First-principles data

Formula  Symmetry  System  Theory  Result  observed
C1 Mo1 Si1 W1  #25  -  DFT-PBEsol  average DOS within approximately ±0.2 eV of the Fermi level 0.461 states/eV per atom; mean Fermi velocity ⟨vF⟩ 3.975 10⁵ m/s; isotropic shear modulus μ (Hill approximation) 114.5 GPa; VRH-averaged elastic modulus E 300.2 GPa; orientationally averaged unscreened plasma frequency 4.320 eV; direction-averaged ρλ 12.72 10⁻¹⁶ Ω m²  -
rock-salt scandium(III) nitride  #225  -1% uniaxial strain along [001]  DFT-PBEsol  average DOS within approximately ±0.2 eV of the Fermi level 0.030 states/eV per atom; E_strain 1.406 meV per atom; σ_uniaxial (tensile > 0) -4.061 GPa  -
AlCu  P63/mmc  -  DFT-PBEsol  average DOS within approximately ±0.2 eV of the Fermi level 0.254 states/eV per atom; mean Fermi velocity ⟨vF⟩ 7.529 10⁵ m/s; isotropic shear modulus μ (Hill approximation) 53.32 GPa; VRH-averaged elastic modulus E 139.8 GPa; elastic stiffness coefficient c11 182.1 GPa; elastic stiffness coefficient c12 89.51 GPa  AlCu (C2/m): Young's modulus 155 GPa
AuGa2  Fm-3m  -  PBE+D3  average DOS within approximately ±0.2 eV of the Fermi level 0.310 states/eV per atom; mean Fermi velocity ⟨vF⟩ 11.17 10⁵ m/s  -